Simulation summary

Mg$_2$ScZrAu$_2$Cu$_2$ [P$\bar{4}$m2]; r2SCAN meta-GGA; density 8.442 g/cm³; mean distance to the nearest neighbour 2.815 Å; lattice constant a 4.635 Å; lattice constant c 6.464 Å; mean distance from the Cu site to its 8 nearest neighbours 2.825 Å
ε-Ti$_2$N; GFN1-xTB (tight binding); volume 12.3 Å³ per atom; vs experiment: volume = 12.37 Å³/atom (diffraction)
InB$_5$P$_3$Sb$_3$ [P3m1]; r2SCAN meta-GGA (remark: without LO-TO splitting); highest zone-center phonon 783 cm⁻¹
Sc4Cu3Ag [Im-3m]; DFT-LDA; formation energy -0.27 eV per atom
CaCrBr$_5$Cl [P1]; r2SCAN+rVV10; largest spin moment on one atom 2.763 μB
La$_2$In$_3$Sn [Cm]; DFT (PBEsol); bulk modulus 60 GPa
HfLuB4 [Pmmm], on the lattice of HfZrB4; MVS; calculated band gap 0.00 eV
ordered GeSe$_{0.5}$Te$_{0.5}$ [R3m], uniaxial strain ε = +3% along [1$\bar{1}$00]; r2SCAN+rVV10; lowest optical phonon at the zone centre (negative if imaginary) 51.44 cm⁻¹
K$_2$Li$_4$AsSb [Pmm2]; r2SCAN+SOC; formation energy -0.70 eV per atom
Al6MoWCo4 [I4/mmm]; MS2; density of states within about 0.4 eV of the Fermi level 0.484 states/eV per atom; spin polarisation near the Fermi level 20.79 %; largest spin moment on one atom 0.606 μB
In2Al3As5 [R3m]; DFT (PBEsol); hole mass (harmonic mean over directions) 0.135 m_e; shear modulus (Hill average) 33.44 GPa; Young's modulus (Hill average) 85.58 GPa; elastic constant C11 115.5 GPa; elastic constant C12 42.22 GPa
Ca$_3$MgPSbI$_2$ [Pm]; r2SCAN meta-GGA (remark: without LO-TO splitting); highest zone-center phonon 288 cm⁻¹
ordered In$_{0.25}$Al$_{0.75}$Se [P6$_3$mc]; DFT-LDA; volume 24.9 Å³ per atom
Mg$_4$Cd$_2$Te$_3$S$_3$ [P1]; DFT (PBEsol); transverse speed of sound in a polycrystal 1.921 km/s; elastic Debye temperature 212.1 K
LiFeBr$_4$ [I$\bar{4}$], constrained to the LiFeCl$_4$ lattice; DFT (PBEsol); largest spin moment on one atom 3.640 μB
Sr2HgGe [I4/mmm]; HSE06 hybrid DFT; volume 30.1 Å³ per atom
TlFeB2O6 [R-3], on the lattice of InFeB2O6; DSH; largest spin moment on one atom 4.399 μB
Cs$_3$BO$_3$ [P6$_3$/m]; r2SCAN meta-GGA; lattice constant a 10.59 Å; lattice constant c 4.276 Å; density 3.656 g/cm³; mean distance to the nearest neighbour 2.049 Å; mean distance from O to its nearest neighbour 1.392 Å
Lu$_2$TaNbO$_8$ [I$\bar{4}$]; DFT (PBEsol); static dielectric constant 24.4
Ba$_2$Zn$_4$Bi$_3$P [C222]; HSEsol; calculated band gap 0.00 eV
Ga$_2$Al$_2$Te$_3$S$_3$ [Cm]; PBE0 (remark: doubtful: it includes the strain energy of another functional's geometry); energy of mixing from GaAlS3 and GaAlTe3 in the Cmc21 structure 51.50 meV/atom
TaTe$_2$H [R3m]; rVV10 (remark: without LO-TO splitting); highest zone-center phonon 849 cm⁻¹
ordered Mg$_{0.5}$Zn$_{0.5}$Se [R3m], (0001) plane strained biaxially by +1.5%; r2SCAN meta-GGA; strain normal to the (0001) plane -0.998 %
Hg3Zn5S8 [P3m1]; DFT (PBEsol); formation energy -0.56 eV per atom